First-principles data

rubidium scandium indium bromide (Rb2ScInBr6) (R-3, #148), neutral rubidium-site vacancy, 30 atoms/cell by HSE03 => computed widest DOS gap near the Fermi level E_F 2.292 eV, computed gap between the highest occupied and lowest unoccupied levels 0.541 eV, total spin magnetic moment of the cell 1 Bohr magnetons, maximum spin magnetic moment on a single atom 0.362 Bohr magnetons
Sr3NBi (P6_3/mmc, #194), phosphorus dopant on a nitrogen site, 1-in-6 replacement by HSE => computed widest DOS gap near the Fermi level E_F 0.604 eV, computed gap between the highest occupied and lowest unoccupied levels 0.604 eV [measured: undoped Sr3NBi (Pm-3m): band gap = 0.89 eV (powder, diffuse reflectance)]
GaAl3B2P6 (C2) by DD-RSH-CAM => computed widest DOS gap near the Fermi level E_F 1.655 eV, computed gap between the highest occupied and lowest unoccupied levels 1.655 eV
lithium strontium arsenide (Li4SrAs2) (R-3m, #166), sulfur dopant on an arsenic site, 1-in-14 replacement by TASK => computed widest DOS gap near the Fermi level E_F 1.979 eV, computed gap between the highest occupied and lowest unoccupied levels 0.000 eV
calcium lanthanum tin oxide (CaLa2SnO6) (R-3, #148), tantalum dopant on a tin site, 1-in-4 replacement by r²SCAN => computed widest DOS gap near the Fermi level E_F 3.604 eV, computed gap between the highest occupied and lowest unoccupied levels 1.007 eV
Li2BaCaP2 (P-3m1) by DD-r2SCANH => computed widest DOS gap near the Fermi level E_F 1.691 eV, computed gap between the highest occupied and lowest unoccupied levels 1.691 eV
Ga3Al2PAs4 (P1), neutral Al-on-As antisite (site 4 of 4), 30-atom cell by r2SCAN+rVV10 => computed widest DOS gap near the Fermi level E_F 0.920 eV, computed gap between the highest occupied and lowest unoccupied levels 0.000 eV
NaGeP (R3m, #160), neutral phosphorus-site vacancy, 48 atoms/cell by HSE (remark: doubtful) => computed widest DOS gap near the Fermi level E_F 0.515 eV, total spin magnetic moment of the cell 0.500 Bohr magnetons, maximum spin magnetic moment on a single atom 0.043 Bohr magnetons
tin niobium oxide (SnNb2O6) (C2/c, #15) by r2SCAN-L => computed widest DOS gap near the Fermi level E_F 1.809 eV, computed gap between the highest occupied and lowest unoccupied levels 1.809 eV [measured: optical gap = 2.3 eV (powder, diffuse reflectance)]
Ag4TeO4S (P2_13, #198), bromine dopant on a sulfur site, 1-in-4 replacement by HSE => computed widest DOS gap near the Fermi level E_F 1.214 eV, computed gap between the highest occupied and lowest unoccupied levels 0.000 eV
lithium silver niobium selenide (LiAg2NbSe4) (P-42m, #111), neutral niobium-site vacancy, 32 atoms/cell by HSE12 => computed widest DOS gap near the Fermi level E_F 0.977 eV, total spin magnetic moment of the cell 1 Bohr magnetons, maximum spin magnetic moment on a single atom 0.116 Bohr magnetons
HgCrF6 (R-3), Zn substituting for Hg, 1 in 4 by HSE (remark: doubtful) => computed widest DOS gap near the Fermi level E_F 2.797 eV
AgGaSe2O8 (C2/m, #12), vanadium dopant on a selenium site, 1-in-8 replacement by HSE => computed widest DOS gap near the Fermi level E_F 2.616 eV, computed gap between the highest occupied and lowest unoccupied levels 0.070 eV, total spin magnetic moment of the cell 1 Bohr magnetons, maximum spin magnetic moment on a single atom 0.400 Bohr magnetons
strontium titanium platinum oxide (Sr2TiPtO6) (I4/m, #87), gallium dopant on a platinum site, 1-in-4 replacement by HISS => computed widest DOS gap near the Fermi level E_F 3.281 eV, computed gap between the highest occupied and lowest unoccupied levels 0.000 eV, maximum spin magnetic moment on a single atom 0.208 Bohr magnetons
delafossite AgAlO2 (R-3m), Y substituting for Ag, 25% Y by vdW-DF3-opt2 => computed widest DOS gap near the Fermi level E_F 1.266 eV, computed gap between the highest occupied and lowest unoccupied levels 0.000 eV [measured: undoped AgAlO2 (3-layer polytype, R-3m): band gap = 3.2 eV (powder, diffuse reflectance)]
tantalum tungsten molybdenum sulfide (Ta2W2MoS10), 2D slab by HISS => computed widest DOS gap near the Fermi level E_F 1.469 eV, computed gap between the highest occupied and lowest unoccupied levels 0.654 eV